Compound & Symmetry & Case & experiment & Functional & Volume [Å³/atom] \\
\hline
HfCrN2 & Pmm2 & - & - & DFT-PBE & 10 \\
Cd2HgZn2S5 & Cm & +1% uniaxial strain along [010] & - & DFT-PBE & 24 \\
LaCo$_2$GeSi & I4mm, No. 107 & -0.75% (110) biaxial strain & - & DFT-PBE & 17 \\
Al2O3 & R3m & -1% biaxial strain in the (0001) plane & unstrained Al2O3 (R-3c): volume = 8.50 Å³/atom (diffraction) & PET-OMAD-S (machine-learned potential) & 9 \\
ordered Cd$_{0.5}$Zn$_{0.5}$Se & P-4m2, No. 115 & - & - & DFT-PBE & 27 \\
SnRuSr2O6 & I4/m & - & - & DFT-PBEsol & 13 \\
Ga4Al3As6Bi & I-4m2 & - & - & DFT-PBEsol & 24 \\
Sc$_2$AlN$_3$ (scandium aluminum nitride) & C2/m, No. 12 & - & - & PET-MAD-S 1.6+D3(BJ) (machine-learned potential) & 10 \\